DFT results

Q: What does PBE+D3 give for InGa3As2Sb2 (Cmm2) (-1% biaxial strain in the (001) plane)?
A: The cell volume per atom is 28 Å^3/atom.

In the lab, unstrained MgW (P2/c) shows a volume of 32.58 Å³/atom (diffraction).
Q: What does PBEsol give for MgW (Cmmm) (+0.75% biaxial strain in the (001) plane)?
A: The cell volume per atom is 17 Å^3/atom.